Simulation summary

| Crystal | Space group | Case | Method | Remark | Result | observed |
|---|---|---|---|---|---|---|
| MnCo2 | P-3m1 | at 7.5 GPa | PW91 | without LO-TO splitting | ω_max(Γ) 315 cm-1 | - |
| anatase-type tin dioxide | - | +3% strain along the [001] axis, no transverse cell relaxation | LDA | without LO-TO splitting | ω_max(Γ) 728 cm-1 | unstrained SnO2 (rutile, P42/mnm): highest zone-centre phonon 779.2 cm⁻¹ (powder, Raman) |
| Ba3LaPb2 | Immm | - | GGA-PBE | - | lowest zone-centre optic mode frequency (negative when imaginary) 30.79 cm-1 | - |
| CoNi3B2 | Fmm2 | +2% [001] uniaxial strain | r²SCAN | - | calculated energy band gap 0.00 eV | - |